tetragonal TaMo6 (space group I4/mmm, No. 139) was studied in EAM (force field) (remark: without LO-TO splitting), where its maximum zone-center phonon frequency (no LO-TO splitting) equals 241 1/cm.
Within DFT-PBEsol, monoclinic RhAsTe (space group P21/c, No. 14) (remark: without LO-TO splitting) is found to have a maximum zone-center phonon frequency (no LO-TO splitting) of 263 1/cm.
Within DFT-r2SCAN, MnGa12 (space group Im-3) (remark: doubtful; without LO-TO splitting) is found to have a maximum zone-center phonon frequency (no LO-TO splitting) of 176 1/cm.
Within DFT-PBEsol, orthorhombic Y6Ru5Ag (space group Immm, No. 71) (remark: without LO-TO splitting) is found to have a maximum zone-center phonon frequency (no LO-TO splitting) of 212 1/cm.
Within DFT-PBEsol, monoclinic yttrium disulfide (space group P21/c, No. 14) (remark: without LO-TO splitting) is found to have a maximum zone-center phonon frequency (no LO-TO splitting) of 365 1/cm.
Within PET-OMat-S (machine-learned potential), tetragonal La5AgZn4 (space group P4/mmm, No. 123) (remark: without LO-TO splitting) is found to have a maximum zone-center phonon frequency (no LO-TO splitting) of 115 1/cm.
Within DFT-PBEsol, rhombohedral CoNiCu2 (space group R-3m, No. 166) (remark: without LO-TO splitting) is found to have a maximum zone-center phonon frequency (no LO-TO splitting) of 293 1/cm.
orthorhombic antimony telluride (space group Fdd2, No. 43) was studied in DFT-PBEsol (remark: without LO-TO splitting), where its maximum zone-center phonon frequency (no LO-TO splitting) equals 160 1/cm. Experimentally, Sb2Te3 (rhombohedral layered tetradymite type, R-3m) has a highest zone-centre phonon of 165.3 cm⁻¹ (single crystal, 300 K, Raman spectroscopy).
Within DFT-PBEsol, tetragonal TiTa4Mn5 (space group P4/mmm, No. 123) (remark: without LO-TO splitting) is found to have a maximum zone-center phonon frequency (no LO-TO splitting) of 330 1/cm.
Within PET-MAD-S 1.6 (machine-learned potential), Sc6In2N (space group Fm-3m) (remark: without LO-TO splitting) is found to have a maximum zone-center phonon frequency (no LO-TO splitting) of 465 1/cm.
Within DFT-PBEsol, monoclinic aluminum niobate (space group P2/c, No. 13) (remark: without LO-TO splitting) is found to have a maximum zone-center phonon frequency (no LO-TO splitting) of 828 1/cm.
orthorhombic TaNbWSi6 (space group Fmm2, No. 42) was studied in MACE-MPA-0 (machine-learned potential) (remark: without LO-TO splitting), where its maximum zone-center phonon frequency (no LO-TO splitting) equals 385 1/cm.
TlAlPo2 (space group I4/mcm) was studied in PET-MAD-S 1.6 (machine-learned potential) (remark: without LO-TO splitting), where its maximum zone-center phonon frequency (no LO-TO splitting) equals 321 1/cm.
Within PET-MAD-S 1.6 (machine-learned potential), orthorhombic Ta5NbW6 (space group Immm, No. 71) (remark: without LO-TO splitting) is found to have a maximum zone-center phonon frequency (no LO-TO splitting) of 198 1/cm.
rhombohedral HgGa4As4S (space group R3m, No. 160) was studied in DFT-PBEsol (remark: without LO-TO splitting), where its maximum zone-center phonon frequency (no LO-TO splitting) equals 347 1/cm.
Within PET-OMAD-S (machine-learned potential), tetragonal Ta4Nb4Mo (space group I4/mmm, No. 139) (remark: without LO-TO splitting) is found to have a maximum zone-center phonon frequency (no LO-TO splitting) of 201 1/cm.
Within MACE-MPA-0 (machine-learned potential), hexagonal MgScGa (space group P-62m, No. 189) (remark: without LO-TO splitting) is found to have a maximum zone-center phonon frequency (no LO-TO splitting) of 304 1/cm.
Al2TeSe4 (space group I4/m) was studied in PET-OMat-S (machine-learned potential) (remark: without LO-TO splitting), where its maximum zone-center phonon frequency (no LO-TO splitting) equals 401 1/cm.
BaAuZnIn (space group R3m) was studied in PET-MAD-S 1.6 (machine-learned potential) (remark: without LO-TO splitting), where its maximum zone-center phonon frequency (no LO-TO splitting) equals 162 1/cm.
Within DFT-PBEsol, CaTlSbCl6 (space group P312) (remark: without LO-TO splitting) is found to have a maximum zone-center phonon frequency (no LO-TO splitting) of 243 1/cm.
Within rVV10, PdTeO3 (space group P21/m) (remark: without LO-TO splitting) is found to have a maximum zone-center phonon frequency (no LO-TO splitting) of 618 1/cm.
Within DFT-PBEsol, hexagonal ZrCu2Ga (space group P63/mmc, No. 194) (remark: without LO-TO splitting) is found to have a maximum zone-center phonon frequency (no LO-TO splitting) of 231 1/cm.
Within DFT-PBEsol, tetragonal Hf2NiSi2 (space group P4/mbm, No. 127) (remark: without LO-TO splitting) is found to have a maximum zone-center phonon frequency (no LO-TO splitting) of 454 1/cm.
Within MACE-MPA-0 (machine-learned potential), orthorhombic SrCo2Ga5 (space group Immm, No. 71) (remark: without LO-TO splitting) is found to have a maximum zone-center phonon frequency (no LO-TO splitting) of 301 1/cm.